{"compound": "NiAs-type MgTe", "space_group": "P63/mmc, #194", "method": "DFT-HSE06", "theoretical maximum gap around the Fermi energy [eV]": 1.469, "theoretical highest occupied to lowest unoccupied eigenvalue gap [eV]": 1.469, "experiment": "MgTe (phase not stated): band gap 3.49 eV"}
{"compound": "GeBi2Te4", "space_group": "R-3m, #166", "system": "Hg_Bi, 12.5% Hg-doped", "method": "r²SCAN-L", "theoretical maximum gap around the Fermi energy [eV]": 0.921, "theoretical highest occupied to lowest unoccupied eigenvalue gap [eV]": 0.000, "experiment": "undoped GeBi2Te4 (R-3m): band gap 0.18 eV"}
{"compound": "AgMg2F5", "space_group": "Cmcm, #63", "system": "Cl_F (site 3 of 3), substituted fraction x = 1/30", "method": "LC-ωPBE", "theoretical maximum gap around the Fermi energy [eV]": 9.718, "theoretical highest occupied to lowest unoccupied eigenvalue gap [eV]": 9.718}
{"compound": "B3 BeS", "system": "Si_Be, substituted fraction x = 1/27", "method": "WC", "theoretical maximum gap around the Fermi energy [eV]": 1.966, "theoretical highest occupied to lowest unoccupied eigenvalue gap [eV]": 0.198, "experiment": "undoped BeS (F-43m): band gap 5.5 eV"}
{"compound": "MgScSnN3", "space_group": "Cc", "system": "C substituting for N (next to 1 Mg, 2 Sc and 1 Sn), 1 in 24", "method": "DFT-HSE06", "theoretical maximum gap around the Fermi energy [eV]": 1.635, "theoretical highest occupied to lowest unoccupied eigenvalue gap [eV]": 1.635, "total spin moment per cell [Bohr magnetons]": 1, "largest atomic spin magnetic moment [Bohr magnetons]": 0.521}
{"compound": "HfLaNO2", "space_group": "I212121, #24", "system": "C_N, substituted fraction x = 1/6", "method": "DFT-r2SCAN", "theoretical maximum gap around the Fermi energy [eV]": 1.288, "theoretical highest occupied to lowest unoccupied eigenvalue gap [eV]": 0.448, "experiment": "undoped HfLaNO2 (Pnma): band gap 3.35 eV"}
{"compound": "Sn4ZrS4Se6", "space_group": "P3m1, #156", "system": "neutral V_Se (site 5 of 6), periodic cell with 45 atoms", "method": "HSE06+D3(BJ)", "theoretical maximum gap around the Fermi energy [eV]": 0.759, "theoretical highest occupied to lowest unoccupied eigenvalue gap [eV]": 0.000}
{"compound": "Cu2CoGeS4", "space_group": "I-42m", "method": "DFT-HSE06", "remark": "not the ground state", "theoretical maximum gap around the Fermi energy [eV]": 1.560, "theoretical highest occupied to lowest unoccupied eigenvalue gap [eV]": 1.560, "largest atomic spin magnetic moment [Bohr magnetons]": 2.569}